{"compound": "cubic LuN₂", "space_group": "Fm3̄m, #225", "method": "rMS-RPBEl", "DOS within ~0.2 eV of E_F [states/eV per atom]": 1.247, "average Fermi velocity [10⁵ m/s]": 3.500}
{"compound": "Co", "space_group": "Fm-3m", "system": "spins parallel", "method": "TM", "magnetic moment per atom [μB/atom]": 1.7, "measured": "Co (close-packed cubic, Fm-3m): saturation moment per atom 1.7 μB"}
{"compound": "Mg6CuGa2", "space_group": "P-62m", "method": "MS2", "DOS within ~0.2 eV of E_F [states/eV per atom]": 0.376}
{"compound": "orthorhombic HfTi₃C₃", "space_group": "Cmcm, #63", "method": "MACE-MPA-0 (machine-learned potential)", "volume per atom [A^3/atom]": 12}
{"compound": "monoclinic CoCa₂TeO₆", "space_group": "P2₁/c, #14", "system": "ferromagnetic", "method": "HSE06 hybrid DFT", "calculated energy band gap [eV]": 3.5}
{"compound": "trigonal AcLi₂NaP₂", "space_group": "P3̄m1, #164", "system": "+1.6% uniaxial strain parallel to [0001]", "method": "DFT (PBEsol)", "strong-absorption onset (α = 10 μm⁻¹) [eV]": 1.401, "R(589 nm) [%]": 37.57, "n(589 nm)": 3.604, "k at 589 nm": 1.376, "n(193 nm)": 1.057, "k at 193 nm": 2.266}
{"compound": "rhombohedral Al₂Ga₃P₃As₂", "space_group": "R3m, #160", "system": "in the In₃Al₂P₃As₂ lattice", "method": "DFT (PBEsol)", "calculated energy band gap [eV]": 0.4}
{"compound": "L12 GaPt₃", "method": "r2SCAN meta-GGA", "volume per atom [A^3/atom]": 15, "measured": "GaPt3 (P4/mbm): volume 14.76 Å³/atom (diffraction)"}
{"compound": "tetragonal Ti₂ZrTaO₈", "space_group": "P422, #89", "method": "DFT (PBEsol)", "magnetic moment per atom [μB/atom]": 0.1}
{"compound": "tetragonal NS₂", "space_group": "P4₂nm, #102", "system": "pressure: 2 GPa", "method": "rev-vdW-DF2", "calculated energy band gap [eV]": 1.0}
{"compound": "tetragonal Al₄Fe₅Mn", "space_group": "P4/mmm, #123", "method": "PET-OMat-S (machine-learned potential)", "volume per atom [A^3/atom]": 12}
{"compound": "RuPt4Ni3Si4", "space_group": "Pm", "method": "SevenNet-0 (machine-learned potential)", "remark": "without LO-TO splitting", "highest phonon wavenumber at q = 0 (without LO–TO splitting) [cm^-1]": 392}